Computed values

α-gallium mononitride ([0001], [1-100] shear strain component = +1.5%) was studied in r2SCAN (remark: without LO-TO splitting), where its top zone-centre optical mode equals 696 cm-1. In experiments on unstrained GaN (P63mc), the highest zone-centre phonon is 692 cm⁻¹ (300 K, inelastic x-ray scattering).

Within PBEsol, Al3Ga3P4As2 (P3m1, #156) (remark: without LO-TO splitting) is found to have a top zone-centre optical mode of 450 cm-1.

Within HSE06, Hf2PdSb3 (P-4m2, #115) (remark: without LO-TO splitting) is found to have a top zone-centre optical mode of 174 cm-1.

Within PET-MAD-S 1.6 (machine-learned potential), Mg2Zn3Se2Te3 (R3m, #160) (remark: without LO-TO splitting) is found to have a top zone-centre optical mode of 305 cm-1.

CsCl-type PdIn (+1.6% axial strain along [110] at fixed cross-section) was studied in r2SCAN (remark: without LO-TO splitting), where its top zone-centre optical mode equals 140 cm-1.

Within PBEsol, ordered Sn0.375Ge0.625 (P-4m2, #115) (biaxial ε_∥ = -1.5%, (110) plane) (remark: without LO-TO splitting) is found to have a top zone-centre optical mode of 252 cm-1.

Within PET-OMat-S+D3(BJ) (machine-learned potential), Ga2MoWO8F2 (P-4m2, #115) ([100] axis strained uniaxially by -1.6%) (remark: without LO-TO splitting) is found to have a top zone-centre optical mode of 973 cm-1.

BaCaIrAgN (Imma, #74) (biaxially strained by +1% in the (001) plane, cell otherwise fixed) was studied in PBEsol (remark: without LO-TO splitting), where its top zone-centre optical mode equals 829 cm-1.

Within HISS, 1T-palladium diselenide ([0001], [1-100] shear strain component = +0.75%) (remark: without LO-TO splitting) is found to have a top zone-centre optical mode of 265 cm-1. As measured, unstrained PdSe2 (orthorhombic puckered pentagonal layered, Pbca) has a highest zone-centre phonon of 271.5 cm⁻¹ (300 K, Raman).

Within PET-MAD-S 1.6 (machine-learned potential), Pb5SnS5Se (P3m1) (+1.2% biaxial strain in the (0001) plane) (remark: without LO-TO splitting) is found to have a top zone-centre optical mode of 242 cm-1.

Within HSE06, barium diazenide (C2/c, #15) (remark: without LO-TO splitting) is found to have a top zone-centre optical mode of 1683 cm-1.

Within PBEsol+SOC, SbRh3 (Pm-3m, #221) (biaxially strained by +2.4% in the (001) plane, cell otherwise fixed) (remark: without LO-TO splitting) is found to have a top zone-centre optical mode of 210 cm-1.

Within r²SCAN+D3(BJ), Rb2ZrBr6 (Fm-3m, #225) (remark: without LO-TO splitting) is found to have a top zone-centre optical mode of 231 cm-1.

LaCu4In (F-43m, #216) (biaxial ε_∥ = -1%, (001) plane) was studied in PET-OMat-S (machine-learned potential) (remark: without LO-TO splitting), where its top zone-centre optical mode equals 219 cm-1.

Hf3RuCN3 (Pm-3m, #221) was studied in PBEsol (remark: without LO-TO splitting), where its top zone-centre optical mode equals 612 cm-1.

Within r2SCAN, Ba3BiO (Pm-3m, #221) (remark: without LO-TO splitting) is found to have a top zone-centre optical mode of 207 cm-1.

Within optPBE-vdW, 3R graphite (carbon) (remark: doubtful: the k-mesh, or the interpolation on it, may be too coarse; without LO-TO splitting) is found to have a top zone-centre optical mode of 1543 cm-1. Measurements on C (diamond, Fd-3m) find a highest zone-centre phonon of 1332.3 cm⁻¹ (triply degenerate, only first-order mode, Raman).

Within r2SCAN, VGaO3 (R-3, #148) (remark: without LO-TO splitting) is found to have a top zone-centre optical mode of 697 cm-1.

RuSn (Pm-3m) was studied in PET-OMAD-S (machine-learned potential) (remark: without LO-TO splitting), where its top zone-centre optical mode equals 166 cm-1.

PSeCl (P3m1, #156) was studied in PET-OMat-S+D3(BJ) (machine-learned potential) (remark: without LO-TO splitting), where its top zone-centre optical mode equals 391 cm-1.

YGa3N4 (I-42m) (on the lattice of InGa3N4) was studied in r²SCAN+D3(BJ) (remark: without LO-TO splitting), where its top zone-centre optical mode equals 692 cm-1.

Within r2SCAN, LiAg4H5 (I4/m, #87) (remark: without LO-TO splitting) is found to have a top zone-centre optical mode of 1271 cm-1.

Zr2RuSi2 (Immm, #71) ([001] axis strained uniaxially by +1%) was studied in r2SCAN (remark: without LO-TO splitting), where its top zone-centre optical mode equals 434 cm-1.

Cs2CaCd2Te4 (C2/m, #12) was studied in r2SCAN (remark: without LO-TO splitting), where its top zone-centre optical mode equals 188 cm-1.

Within PBEsol, ScMnRhPt (F-43m, #216) (remark: without LO-TO splitting) is found to have a top zone-centre optical mode of 254 cm-1.

ZrCoNiSi2 (I-4m2) (+2% uniaxial strain along [001], other dimensions held) was studied in PBEsol (remark: without LO-TO splitting), where its top zone-centre optical mode equals 446 cm-1.

Within PBEsol, InAl3B2As6 (P3m1, #156) (remark: without LO-TO splitting) is found to have a top zone-centre optical mode of 614 cm-1.

Within r2SCAN, AgAlSeTe (I212121, #24) (remark: without LO-TO splitting) is found to have a top zone-centre optical mode of 347 cm-1.

Within PBEsol, LiZn2InO4 (I-42m, #121) (remark: without LO-TO splitting) is found to have a top zone-centre optical mode of 566 cm-1.

Within PBEsol, Hf2TiRh (P4/mmm, #123) (remark: without LO-TO splitting) is found to have a top zone-centre optical mode of 237 cm-1.

Within HSE06, Ba2Ca2SiGeS8 (Pm, #6) (remark: without LO-TO splitting) is found to have a top zone-centre optical mode of 561 cm-1.

BaHOBr (P63mc, #186) was studied in r2SCAN (remark: without LO-TO splitting), where its top zone-centre optical mode equals 3749 cm-1.